Experiment gives CuInSe2 (I-42d) a shear modulus of 21.81 GPa (polycrystal, 295 K, from pulse-echo speeds of sound) and a Young's modulus of 68.8 GPa (chalcopyrite, ultrasound). Within DFT (r2SCAN), chalcopyrite CuInSe2 [I-42d] is found to have a shear modulus (Hill average) of 23.14 GPa, a Young's modulus (Hill average) of 61.71 GPa, an elastic constant C11 of 79.90 GPa, an elastic constant C12 of 52.73 GPa, an elastic constant C13 of 52.52 GPa and an elastic constant C33 of 79.84 GPa.